DFT results

BaC2 in C2/m by DFT (r2SCAN) -> avg. NN distance at the Ba site (9 neighbors) 3.104 Å
Ca<sub>4</sub>ZnIn in P4/mmm, no. 123 by DFT (PBEsol) -> elastic stiffness c33 34.13 GPa, elastic stiffness c44 21.94 GPa, directionally averaged bare plasma frequency 4.053 eV, ab-plane unscreened plasma frequency 4.020 eV, ω<sub>p</sub> ∥ c 4.120 eV, orientation-averaged ρλ product 15.78 10⁻¹⁶ Ω m²
Pb4SSeTe2 in P3m1 by DFT (r2SCAN) -> calculated E<sub>gap</sub> 1.18 eV
AgHg<sub>2</sub>AlTe<sub>4</sub> in I-42m, no. 121, at 1.5 GPa by r2SCAN0 -> calculated E<sub>gap</sub> 1.90 eV
Cs<sub>4</sub>ZnP<sub>2</sub> in R-3m, no. 166 by DFT (PBEsol) -> directionally averaged hole effective mass (harmonic mean) 1.064 mₑ, shear modulus (VRH average) 6.77 GPa, aggregate Young's modulus Y (VRH) 17.59 GPa, elastic stiffness c11 25.23 GPa, elastic stiffness c12 10.57 GPa, elastic stiffness c13 6.51 GPa
Ga2Al5P4Sb3 in R3m, +3% biaxial strain in the (11-20) plane by DFT (PBEsol) -> energy relative to the unstrained structure 17.77 meV/atom, mean in-plane normal stress in the tension-positive convention 3.932 GPa
ScZr<sub>4</sub>Mg in Cmmm, no. 65 by r2SCAN+rVV10 -> E<sub>form</sub> 0.05 eV atom⁻¹
ordered AlAs<sub>0.8</sub>Sb<sub>0.2</sub> in I-4, no. 82 by DFT (PBEsol) -> compression modulus 68 GPa
KGaF<sub>3</sub> in P-1, no. 2 by PET-MAD-S 1.6 (machine-learned potential) -> Debye temperature from elastic wave velocities 249.2 K
Y3RhZn2 in P4/mmm by MACE-MPA-0 (machine-learned potential) (remark: without LO-TO splitting) -> highest-frequency Γ mode without LO–TO splitting 152 cm^-1
HfRu<sub>2</sub>Sb in P4/mmm, no. 123 by DFT (r2SCAN) -> ρλ figure of merit for basal-plane transport 39.26 10⁻¹⁶ Ω m², ρλ along the c-axis 10.62 10⁻¹⁶ Ω m²
PbSn3Se4 in Cmmm by hybrid DFT (HSE06) -> mean atomic volume 27.8 Å³/atom
carobbiite (KF) by DFT (PBEsol) -> mean atomic volume 18.7 Å³/atom [experiment: volume = 19.11 Å³/atom (diffraction)]
ordered NaAlS<sub>0.5</sub>Te<sub>0.5</sub>Se in C2, no. 5, on the lattice of Ag2Al2STeSe2 by DFT (PBEsol) -> min. optical phonon freq. at Γ (imag. as negative) 21.27 cm^-1, mean electronic dielectric constant ε<sub>∞</sub> 5.197, long-wavelength refractive index n<sub>∞</sub> averaged over polarisation directions 2.280
HgSb2Te2Cl2 in C2/m by rSCAN -> CBM effective mass 0.17 mₑ
Ag2 Be1 Ge1 S4 in I-4, [110], [001] shear strain component = +3.38% by mBEEF -> energy relative to the unstrained structure 2.128 meV/atom, shear component of the stress tensor 1.034 GPa
Ag<sub>4</sub>Al in Immm, no. 71 by DFT (r2SCAN) -> mean atomic volume 16.8 Å³/atom
KNaNb2O6 in Pm, -1.5% biaxial strain in the (001) plane by DFT (r2SCAN) (remark: doubtful: two programs disagree under PBEsol) -> longest Na–neighbour distance in the first coordination sphere 3.202 Å
SrZrAs<sub>2</sub>O<sub>8</sub> in C2/m, no. 12 by DFT (r2SCAN) (remark: doubtful) -> CBM effective mass 0.99 mₑ
Ti2RuAgAl2 in P-6m2, hexagonal by PET-OMAD-S (machine-learned potential) -> mean atomic volume 15.2 Å³/atom
CaC2N2SeS in P-1 by DFT (PBEsol) (remark: doubtful: it relaxed to a cell whose proportions differ from the given one's by over 8%) -> E<sub>form</sub> -0.33 eV atom⁻¹
Zn<sub>6</sub>S<sub>2</sub>SeTe<sub>3</sub> in P3m1, no. 156 by Stillinger-Weber (force field) -> mean atomic volume 24.7 Å³/atom
Rh<sub>4</sub>PtAl<sub>5</sub> in P4/mmm, no. 123 by rSCAN (remark: doubtful: it includes the strain energy of another functional's geometry) -> E<sub>form</sub> -1.11 eV atom⁻¹
Nb<sub>3</sub>Mo in P4/mmm, no. 123 by DFT (r2SCAN) -> calculated E<sub>gap</sub> 0.00 eV